crystal; symmetry; system; functional; remark; result; experiment
Ti2Ru3PtAl2; I-4m2; -; r2SCAN+SOC; -; computed VBM–CBM gap 0.00 eV; -
Ge₃C; R-3m, rhombohedral; -; GFN1-xTB (tight binding); -; min. optical phonon freq. at Γ (imag. as negative) 42.60 cm^-1; -
NiCrBaAs₂; I-4m2, tetragonal; -; LAK; doubtful; "density of states within about 0.2 eV of the Fermi energy 0.269 states/eV per atom; spin polarisation in the vicinity of the Fermi level 99.42 %; largest local spin magnetic moment μ_spin 3.118 Bohr magnetons"; -
Ir4As4TeSe3; R3; -; vdW-DF2; -; "hole effective mass m_h* harmonically averaged over directions 0.612 m_e; enthalpy of mixing ΔH_mix from the P213 end members IrAsTe and IrAsSe 14.98 meV/atom"; -
Sn2PtSSe5; P3m1; at 6 GPa; vdW-DF3-opt2; -; average volume per atom 21.1 Å³/atom; -
Li₃ClI₂; Imm2, orthorhombic; +1.5% (001) biaxial strain, out-of-plane dimension fixed; HSE12s; -; computed VBM–CBM gap 5.16 eV; -
BiSnHgAs; I2₁2₁2₁, orthorhombic; -; r2SCAN+SOC; -; average volume per atom 33.2 Å³/atom; -
Pt₂VHf; Imma, orthorhombic; -; OFR2; doubtful: the cell and its end members may not have kept one structure; enthalpy of mixing ΔH_mix from the P4/nmm end members HfPt and VPt 56.56 meV/atom; -
CsKNaSb; P-3m1; -1.5% uniaxial strain along [11-20]; DFT (LDA); -; computed minimum direct band gap 0.598 eV; -
Mg6Ga2N; Fm-3m; -; WC; -; density of states within about 0.2 eV of the Fermi energy 0.438 states/eV per atom; -
ScAgNa₂Cl₆; R-3, rhombohedral; -; DFT-PBEsol; -; average volume per atom 23.8 Å³/atom; -
NbTaIn₂O₈; P2, monoclinic; -; DFT-PBEsol; -; average volume per atom 12.1 Å³/atom; -
Mg4InGaBi2N8; Pm; -; DFT-r2SCAN; doubtful: two programs disagree under PBEsol; formation enthalpy -0.25 eV/atom; -
HfSSe; P3m1, trigonal; ε_biax = +2% in the (0001) plane; r2SCAN+D3(BJ); without LO-TO splitting; top zone-centre optical mode 310 cm^-1; -
Sn₂Al₃RhTi₃; P-62m, hexagonal; in the Sc₃RhAl₃Sn₂ lattice; PBEsol+SOC; -; total magnetic moment per atom 0.16 μB/atom; -
TlNa₂PO₄; I-42m, tetragonal; -; mBJ; doubtful; hole effective mass m_h* harmonically averaged over directions 1.051 m_e; -
CsClF6; R-3; -0.8% biaxial strain in the (0001) plane; r2SCAN+D3(BJ)-ATM; without LO-TO splitting; top zone-centre optical mode 577 cm^-1; -
In₃SbSe₂; I4/mmm, tetragonal; uniaxial [110] strain of +1.6%; DFT-PBEsol; -; "density of states within about 0.2 eV of the Fermi energy 0.330 states/eV per atom; E_strain 1.677 meV/atom; longitudinal stress in uniaxial tension (+) or compression (−) 1.306 GPa"; -
In₃PtLa; I4mm, tetragonal; -; DFT-r2SCAN; -; c-axis resistivity–mean free path product 18.27 10⁻¹⁶ Ω m²; -
Mo₄Cr; R-3m, rhombohedral; -; HISS; -; min. optical phonon freq. at Γ (imag. as negative) 225.5 cm^-1; -
BiSb₃S₄Te₂; Cm, monoclinic; -; HSE06+D3(BJ); -; formation enthalpy -0.31 eV/atom; -
WVNbTi; F-43m, cubic; under 3 GPa; DFT-r2SCAN; -; computed VBM–CBM gap 0.00 eV; -
GaIn₂As₂Sb; P3m1, trigonal; +1.6% [0001] uniaxial strain, lateral dimensions fixed; TM; doubtful: the cell isn't fully relaxed; "density of states within about 0.2 eV of the Fermi energy 0.059 states/eV per atom; E_strain 2.181 meV/atom; longitudinal stress in uniaxial tension (+) or compression (−) 1.647 GPa"; -
Hg5S3Te2; R3m; -; Stillinger-Weber (force field); -; compression modulus 53 GPa; -
RbK2Cu3Cl6; C2/m; -; PET-MAD-S 1.6 (machine-learned potential); -; average volume per atom 36.6 Å³/atom; -
FeCeGe₃; I4mm, tetragonal; uniaxial [001] strain of +1%; DFT-r2SCAN; -; average volume per atom 18.0 Å³/atom; -
Nb₄AsP₃; Pmm2, orthorhombic; ε_biax = -4.5% in the (001) plane; MS-PBEl; -; average volume per atom 15.5 Å³/atom; -
rhombohedral LaGaO3; R-3c; -; DFT (LDA); -; computed minimum direct band gap 3.725 eV; LaGaO3 (Pnma): band gap 4.4 eV
Sc2GeS4; R-3m; -; rVV10; without LO-TO splitting; top zone-centre optical mode 347 cm^-1; -
Ga₂PdRuTi₂; P-6m2, hexagonal; under 12 GPa; DFT-r2SCAN; -; average volume per atom 13.9 Å³/atom; -
HfZr3Ag2; P4mm; -; DFT (LDA); -; formation enthalpy -0.13 eV/atom; -
CuRhNb; I4mm, tetragonal; -; DFT-r2SCAN; -; average volume per atom 14.6 Å³/atom; -